DFT results

[DFT-r2SCAN] LiHf2N3 (Immm), neutral N-site vacancy (V(N)), N-rich limit: defect formation enthalpy ΔH_f = 3.36 eV
[DFT-r2SCAN] HfTiC (C2/m), dilute Nb solute: niobium heat of solution = 0.25 eV, heat of solution of niobium at its solubility limit = 0.25 eV, Nb impurity relaxation volume Ω_rel = -3.0 Å³
[DFT-r2SCAN] NiGa7Si8O28 (-111) (P1) (remark: may be polar): surface formation energy = 1.20 J/m^2
[DFT-r2SCAN] orthorhombic PtSi (Pnma), (011) surface: E_vac − E_F = 4.98 eV; vs expt.: PtSi (Pnma): work function = 5.4 eV (approximate mid-value of reported values)
[r2SCAN+rVV10] VCl3·6H2O (R-3c) (remark: the magnetic order is undecided): maximum local magnetic moment = 1.55 Bohr magnetons, volume magnetization μ_0M = 0.10 T, energy by which FM order is favored over the best competing order = 0.0 meV per magnetic atom
[DFT-r2SCAN] ScTiNi2Sn2 (R3m), (01-15) surface, no spin: surface formation energy = 1.70 J/m^2
[DFT-r2SCAN] La2Au5Sn3 (C2/c): D_calc = 11.26 g/cc, energy relative to competing phases = 20 meV/atom, cohesive energy = 4.12 eV atom⁻¹, D(E_F) = 0.45 per eV per atom
[DFT-r2SCAN] Y8MnNi8Bi7 (F-43m): D_calc = 8.39 g/cc, energy relative to competing phases = 128 meV/atom, cohesive energy = 4.36 eV atom⁻¹
[DFT-r2SCAN] Hf2Mo3Si4 (P41212): D_calc = 9.09 g/cc, energy relative to competing phases = 7 meV/atom, cohesive energy = 6.04 eV atom⁻¹, D(E_F) = 0.48 per eV per atom
[DFT-HSE06] half-Heusler TiPdSn (F-43m): average volume per atom = 19.4 Å3/atom
[DFT-r2SCAN] Sr4Pd5Zn3 (P-6m2): bulk modulus B = 56 GPa
[r2SCAN+rVV10] Cu3PTe4 (I-42m): rigidity modulus = 26 GPa, Young's modulus of elasticity = 68 GPa
[DFT-r2SCAN] alpha-BiTaO4 (010): VBM depth below vacuum = 5.60 eV
[DFT-r2SCAN] Ca2In2O5 (Ima2): D_calc = 5.08 g/cc, energy relative to competing phases = 101 meV/atom, cohesive energy = 4.95 eV atom⁻¹
[RPBE] Sc3SbTe2 (01-12) (R-3m): E_ads(H) from RPBE = -0.55 eV
[r2SCAN+rVV10] SrNi4Bi12 (Im-3): magnetic moment per atom = 0.00 μB/atom
[RPBE] V2GaC (10-10) (P6_3/mmc) (remark: on (10−10), nearest to V): RPBE energy barrier for dissociative chemisorption of N2(g) = 1.25 eV, dissociation barrier of adsorbed N2 (RPBE) = 1.63 eV, N2 dissociation TS energy (RPBE) = 1.25 eV, RPBE energy of N2 fragments coadsorbed on neighboring sites = -0.78 eV
[DFT-r2SCAN] MnPt2Al4 (R-3m): formation energy = -0.89 eV atom⁻¹
[DFT-r2SCAN] Sr3Nb2O8 (R-3m), gap: G0W0, wavelength: 589, thickness: 500: calculated Kane energy at the minimum direct band gap = 0.00 eV
[r2SCAN+rVV10] HfSnO4 (Cmmm): rigidity modulus = 103 GPa, Young's modulus of elasticity = 267 GPa
[DFT-r2SCAN] VCo47Ga16 (Fmm2): formation energy = -0.02 eV atom⁻¹
[DFT-PBEsol] Hf6NiSb2 (11-21) (P-62m), NM calculation: surface formation energy = 1.86 J/m^2
[DFT-r2SCAN] La2IrGa (Amm2): bulk modulus B = 68 GPa
[DFT-r2SCAN] Li4Pd3Ga (R-3m), (01-12) surface: E_vac − E_F = 2.98 eV
[DFT-HSE06] B1 SrSe: calculated E_g^dir = 3.70 eV; vs expt.: smallest direct gap = 4.47 eV (single crystal, optical spectra)
[DFT-PBEsol] La3CuSn2 (001) (Pnma): E_vac − E_F = 3.18 eV
[the study of adsorption in HSE06 (starting from r2SCAN's structures)] BaSc2Bi2O (001) (P4/mmm): E_ads(H) from HSE06 = 0.78 eV
[DFT-r2SCAN] Zn2Sn2AsP3 (C2): D_calc = 4.79 g/cc, energy relative to competing phases = 3 meV/atom, cohesive energy = 3.08 eV atom⁻¹
[DFT-r2SCAN] ordered Hf0.5Ti1.5C (P-3m1), He at an interstitial site (He(i)): He–host binding energy for a single guest atom = -1.86 eV, change in cell volume induced by one extra helium atom = 5.3 Å³, difference in total cell magnetic moment (with minus without one interstitial He atom) = 4.51 Bohr magnetons
[RPBE against the same mixture relaxed again] ordered TiGe0.125Si0.875 (P-1), compare: mixture: energy above the competing-phase mixture (RPBE) = 8 meV/atom
[an optimally tuned hybrid with spin-orbit coupling] Cu2ZnSiSe4 (Pmn2_1): calculated E_g = 1.85 eV; vs expt.: band gap = 2.15 eV (wurtz-stannite, indirect, E perpendicular to c, extrapolated to 0 K)
[band alignment (HSE06, as a correction to r2SCAN)] Ca3V2O7 (100) (Cmc2_1): HSE06 conduction band offset relative to InP = 2.44 eV, valence-band discontinuity ΔE_v seen by holes from InP (HSE06 hybrid functional) = -1.60 eV, HSE06 limiting barrier height from InP at the most stable surface = -1.60 eV